DFT results

Formula & Space group & System & Theory & Remark & Result & lab value \\
\hline
trigonal Co$_2$CdO$_3$ & P3m1 & - & PET-OMat-S (machine-learned potential) & not the ground state & G$_H$ 24.26 GPa; E$_{VRH}$ 67.89 GPa; elastic stiffness c11 149.9 GPa; elastic stiffness c12 91.61 GPa; elastic stiffness c13 82.72 GPa; elastic stiffness c33 203.2 GPa & - \\
cubic STO & Pm$\bar{3}$m & - & revTPSS & - & volume 12.1 A^3/atom & volume 11.85 Å³/atom (diffraction) \\
trigonal Zn$_2$HgCdS$_4$ & P3m1 & pressure: 6 GPa & HSE06@PBE & - & calculated minimum direct band gap 1.779 eV & - \\
Pt$_3$TeS$_2$Se$_3$ & - & two-dimensional crystal, +1% equibiaxial in-plane strain & PBE0@PBE & - & calculated band gap 2.55 eV & - \\
TiRu3O8 & Immm & -0.8% biaxial strain in the (001) plane & DFT (r2SCAN) & - & a 5.960 Å; b lattice parameter 6.413 Å; c 6.518 Å; density 6.386 g cm⁻³; average nearest-neighbour interatomic distance 1.935 Å; minimum first-shell coordination distance d$_{min}$ of O 1.882 Å & - \\
rhombohedral NiCo$_3$Si$_4$ & R3 & pressure: 8 GPa & DFT (PBE) & - & volume 10.6 A^3/atom & - \\
K2CdZnAs2 & P-6m2 & - & WC & doubtful: the cell is unstable against strain in DFT & G$_H$ 15.76 GPa; E$_{VRH}$ 40.41 GPa; elastic stiffness c11 73.63 GPa; elastic stiffness c12 46.21 GPa; elastic stiffness c13 11.04 GPa; elastic stiffness c33 33.57 GPa & - \\
orthorhombic Co$_2$Sr$_4$O$_7$ & Cmce & - & DFT (r2SCAN) & - & highest spin magnetic moment among all atomic sites 1.840 μ_B & - \\
trigonal Ga$_3$Ag$_2$ & P$\bar{3}$m1 & - & MACE-MPA-0 (machine-learned potential) & - & formation energy per atom 0.04 eV per atom & - \\
hexagonal ZrAs (zirconium monoarsenide) & P6$_3$/mmc & initially wurtzite & DFT (PBE) & - & density 5.524 g cm⁻³; average nearest-neighbour interatomic distance 2.673 Å; a 4.630 Å; c 5.381 Å; shortest interatomic distance involving Zr 2.673 Å & - \\
HfZrO4 & P-4m2 & - & SevenNet-l3i5 (machine-learned potential) & - & lowest optical-branch frequency at the BZ center (negative for an imaginary mode) 37.39 1/cm & - \\
tetragonal Zn$_5$STe$_4$ & I4/mmm & - & DFT (PBE) & - & average nearest-neighbour interatomic distance 2.660 Å; a 3.910 Å; mean Zn-site bond distance (CN = 6) 2.882 Å & - \\
orthorhombic Rh$_5$Re$_3$ & Pmm2 & - & DFT (PBEsol) & - & volume 13.8 A^3/atom & - \\
tetragonal Ni$_2$Ir$_3$Si$_{10}$ & I4/mmm & - & PET-OMat-S (machine-learned potential) & without LO-TO splitting & top zone-centre optical mode 404 1/cm & - \\
MoCr2Pb6 & C222 & - & DFT (PBE) & not the ground state; doubtful & volume 25.0 A^3/atom & - \\
WTaS$_4$ & - & two-dimensional crystal, +1.5% equibiaxial in-plane strain & DFT (PBEsol) & - & DOS near E$_F$ (about ±0.2 eV) 0.392 states/eV per atom & - \\
trigonal YIn$_2$ScN$_4$ & P3m1 & -3% (11$\bar{2}$0) biaxial strain & DFT (r2SCAN) & - & calculated minimum direct band gap 1.115 eV & - \\
monoclinic WNbSi$_4$ & P2$_1$/m & - & DFT (PBEsol) & - & calculated band gap 0.00 eV & - \\
bcc indium & - & - & DFT (PBE) & - & DOS near E$_F$ (about ±0.2 eV) 0.502 states/eV per atom; average Fermi velocity 13.86 10⁵ m/s; elastic stiffness c11 33.90 GPa; elastic stiffness c12 34.72 GPa; elastic stiffness c44 9.14 GPa & - \\
rhombohedral Zn$_3$CdMgS$_5$ & R3m & - & rSCAN & - & reciprocal of the direction-averaged inverse hole effective mass 0.605 m_e & - \\
trigonal Al$_6$Nb$_3$Hf$_3$C$_{10}$ & P$\bar{3}$m1 & - & DFT (PBEsol) & - & DOS near E$_F$ (about ±0.4 eV) 0.202 states/eV per atom & - \\
tetragonal CuRbO & I4/mmm & initial symmetry I4/m & SCAN & doubtful: it includes the strain energy of another functional's geometry & formation energy per atom -1.10 eV per atom & - \\
C40 titanium disilicide & - & - & DFT (r2SCAN) & - & DOS near E$_F$ (about ±0.2 eV) 0.379 states/eV per atom & - \\
tetragonal ZnCd$_2$N$_2$ & I4/mmm & - & MACE-MPA-0 (machine-learned potential) & - & G$_H$ 25.14 GPa; E$_{VRH}$ 69.82 GPa; elastic stiffness c11 172.6 GPa; elastic stiffness c12 88.26 GPa; elastic stiffness c13 57.03 GPa; elastic stiffness c33 190.1 GPa & - \\